{"compound": "InS3Sc", "space_group": "P3m1, No. 156", "method": "optB86b-vdW", "mean atomic volume [Å3/atom]": 23.4}
{"compound": "Nb4PTe4", "space_group": "Pbam, No. 55", "system": "no spin", "method": "r2SCAN+rVV10", "mean atomic volume [Å3/atom]": 26.1}
{"compound": "GeOs2", "space_group": "Pnma, No. 62", "method": "r²SCAN", "total magnetic moment per atom [μ_B/atom]": 0.00}
{"compound": "O3PdSe", "space_group": "P2_1/m, No. 11", "method": "r²SCAN", "electron effective mass m* [mₑ]": 2.33}
{"compound": "Nb2Se", "space_group": "P4/nmm, No. 129", "system": "no spin", "method": "r2SCAN+D4", "formation energy from the elements [eV/atom]": -0.63}
{"compound": "Cd3Cu10S20Sn5Zn2", "space_group": "C2, No. 5", "method": "r²SCAN", "ρ_calc [g cm⁻³]": 4.70, "decomposition energy ΔEd (compound minus competing phases) [meV/atom]": 7, "cohesive energy (E_coh) [eV/atom]": 3.56}
{"compound": "Ni3PdSi4", "space_group": "P2_1/m, No. 11", "method": "r²SCAN", "formation energy from the elements [eV/atom]": -0.46}
{"compound": "Fe2Ge2Y", "space_group": "I4/mmm, No. 139", "system": "(1 0 3) face", "method": "r²SCAN", "r2SCAN-calculated energy of nondissociative adsorption of H2O [eV]": -0.82}
{"compound": "CuScSn", "space_group": "P6_3mc, No. 186", "method": "r2SCAN+rVV10", "formation energy from the elements [eV/atom]": -0.61}
{"compound": "CsO6TaW", "space_group": "Ima2, No. 46", "method": "HSE", "calculated band gap Eg [eV]": 4.54, "measured": "CsO6TaW (defect pyrochlore, Fd-3m): optical gap 3.8 eV (powder, undoped)"}
{"compound": "Ba5In4Bi5", "space_group": "P4nc", "method": "r²SCAN", "ρ_calc [g cm⁻³]": 6.98, "decomposition energy ΔEd (compound minus competing phases) [meV/atom]": 18, "cohesive energy (E_coh) [eV/atom]": 3.07, "D(EF) [per eV per atom]": 0.60}
{"compound": "hexagonal InSc3", "method": "r²SCAN", "calculated band gap Eg [eV]": 0.00}
{"compound": "O4Sc2Zn", "space_group": "Fd-3m, No. 227", "system": "(1 0 0) face", "method": "r²SCAN", "ionisation energy [eV]": 5.72}
{"compound": "Ir2Sc7Te2", "space_group": "Imm2, No. 44", "method": "r²SCAN", "incompressibility [GPa]": 85}
{"compound": "La2O4Zn", "space_group": "Pnma, No. 62", "system": "Fe in an interstitial position (Fe_{i})", "method": "r²SCAN", "change in total magnetic moment of the cell on adding one Fe atom [μB]": 4}
{"compound": "Hg3MgSe4", "space_group": "P-43m, No. 215", "system": "Ag in an interstitial position (Ag_{i})", "method": "the study of a defect (r2SCAN+rVV10, against HSE06's band edges)", "mid-gap defect formation energy in the most favourable chemical-potential limit [eV]": 0.20, "midgap interstitial formation energy E_form relative to the elemental phase [eV]": 0.20}
{"compound": "F6FeLiRb2", "space_group": "Fm-3m, No. 225", "system": "(3 3 1) face", "method": "r2SCAN+U", "remark": "perhaps lowered by a distortion", "surface energy per unit area [J m-2]": 0.45}
{"compound": "As4Be2SiSn", "space_group": "I-4, No. 82", "method": "HSE06 with spin-orbit coupling", "Eg (HSE06+SOC) [eV]": 1.20, "HSE06 valence-band split-off gap Δso [eV]": 0.350, "HSE06 spin-splitting energy ΔE at the VBM [meV]": 0.000, "HSE06 linear spin-splitting constant α_VBM [eV Å]": 0.06, "Rashba character of the spin texture around the valence band maximum in HSE06 [%]": 0.00, "CB-edge spin splitting Δc from HSE06 [meV]": 0.000}
{"compound": "Zr3Ti2Al3", "space_group": "P63/mcm", "method": "r²SCAN", "ρ_calc [g cm⁻³]": 4.86, "decomposition energy ΔEd (compound minus competing phases) [meV/atom]": 30, "cohesive energy (E_coh) [eV/atom]": 5.06, "D(EF) [per eV per atom]": 0.97}
{"compound": "Cu2Te2Y5", "space_group": "Cmce, No. 64", "method": "r2SCAN+rVV10", "highest magnetic moment on any atom [μB]": 0.09, "magnetization [T]": 0.04, "abs(P(EF)) [%]": 22}
{"compound": "fluorite-type LuH2", "space_group": "Fm-3m", "method": "r²SCAN", "shear modulus [GPa]": 67, "modulus of elasticity [GPa]": 164}
{"compound": "MgTa2O6", "space_group": "P321", "method": "r²SCAN", "calculated band gap Eg [eV]": 4.05, "measured": "MgTa2O6 (P42/mnm): optical gap 4.28 eV (at an unstated temperature, from the absorption edge in transmission, on a single crystal)"}
{"compound": "BiSc3Te2", "space_group": "Immm", "system": "(010) surface", "method": "r2SCAN+rVV10", "workfunction [eV]": 3.48}
{"compound": "alpha2-AlTi3", "system": "(0001) face", "method": "r²SCAN", "r2SCAN-calculated energy of nondissociative adsorption of H2O [eV]": -0.95}
{"compound": "rhombohedral scandium rhodium oxide (Sc3RhO6)", "space_group": "R-3", "system": "sodium replacing scandium", "method": "the study of a defect (r2SCAN, against HSE06's band edges)", "mid-gap defect formation energy in the most favourable chemical-potential limit [eV]": 0.47, "formation energy of the defect on its preferred site (Fermi level at midgap, most favourable chemical potentials) [eV]": 0.47}
{"compound": "CuO8TbW2", "space_group": "P-1, No. 2", "method": "r²SCAN", "formation energy from the elements [eV/atom]": -2.47}
{"compound": "Ca2O3Sr", "space_group": "P-3m1, No. 164", "method": "G0W0@r2SCAN (with r2SCAN's spin-orbit coupling added)", "calculated G0W0+SOC direct band gap [eV]": 6.32, "calculated ΔEg (direct minus fundamental, SOC-corrected G0W0) [eV]": 0.33}
{"compound": "Rh3Sc", "space_group": "Pm-3m, No. 221", "method": "r2SCAN+rVV10", "shear modulus [GPa]": 96, "modulus of elasticity [GPa]": 249}
{"compound": "K3SbS3", "space_group": "P213", "system": "(100) surface", "method": "band alignment in G0W0 (on r2SCAN's bands)", "remark": "about 0.7 eV more on a face of like energy", "G0W0 ionization potential [eV]": 5.51, "EA (G0W0) [eV]": 0.99, "E(O2/H2O) − E_VBM (G0W0, pH 7) [eV]": 0.25, "lesser of the water reduction and oxidation margins at pH 7 from G_0W_0 band edges of the most stable face [eV]": 0.25}
{"compound": "C2O6Ti", "space_group": "P2_1/c, No. 14", "method": "HSE", "calculated band gap Eg [eV]": 3.47}
{"compound": "BaF12Sb2", "space_group": "P-1, No. 2", "method": "r2SCAN+rVV10", "total magnetic moment per atom [μ_B/atom]": 0.00}
{"compound": "Mg4Hg3Sn", "space_group": "P4/mmm", "system": "(112) surface", "method": "r²SCAN", "surface energy per unit area [J m-2]": 0.61}